First-principles data

r²SCAN+rVV10 predicts that K4Cr4Te7Se [R3m] has a mean atomic volume of 28.3 Å³ per atom.
r²SCAN+rVV10 predicts that monoclinic NbTe2 [C2/m] has a mean atomic volume of 27.2 Å³ per atom. As measured, it has a volume of 26.20 Å³/atom (diffraction).
r²SCAN gives WVCoN4 [P3m1] a mean atomic volume of 10.2 Å³ per atom.
r²SCAN predicts that Mn3Ru3Sn2 [P-6m2] has a mean atomic volume of 15.6 Å³ per atom.
r²SCAN+U predicts that Ag6MgMo10O33 [P1] has a mean atomic volume of 13.7 Å³ per atom.
r²SCAN gives NiCuO3 [Imm2] a mean atomic volume of 9.0 Å³ per atom.
r²SCAN predicts that Ti2Ru2Si [P63/mmc] has a mean atomic volume of 14.0 Å³ per atom.
r²SCAN+U gives ScNiCaO4 [Pc] a mean atomic volume of 10.8 Å³ per atom.